Hf8Pd4As3P (Cm) was studied in PBEsol, where its mean atomic volume equals 18.0 Å^3/atom.
Co2Ni (C2/m, No. 12) was studied in SevenNet-0 (machine-learned potential), where its enthalpy of formation equals 0.02 eV per atom.
Ruddlesden–Popper Li2SrNb2O7 (I4/mmm, No. 139) was studied in SevenNet-0 (machine-learned potential), where its mean atomic volume equals 12.4 Å^3/atom. Experiment gives it a volume of 11.76 Å³/atom (diffraction).
Within PBEsol+DMFT, MnCo4Al2Cd (Pmmm, No. 47) is found to have a highest long-lived on-site d-electron moment in the paramagnetic (PM) phase of 3.197 Bohr magnetons and a largest instantaneous d-shell moment m_inst of 3.434 Bohr magnetons.
ordered Nb0.8Ta0.2W (P4/mmm, No. 123) was studied in PET-OMat-S (machine-learned potential), where its compression modulus equals 228 GPa.
Pb2BiNbO6 (P-1, No. 2) (lattice parameters set to Ba2BiNbO6 values) was studied in LDA, where its computed band-gap energy equals 1.77 eV.
SrMgAl4 (F-43m) was studied in MACE-MPA-0 (machine-learned potential), where its v_L (polycrystal) equals 5.294 km/s, its transverse sound velocity v_t of the polycrystalline aggregate equals 2.669 km/s and its Debye temperature derived from elastic moduli equals 321.6 K.
Within PBEsol, LiAgGa2Se4 (I-4) (remark: doubtful) is found to have a static dielectric constant of 10.2.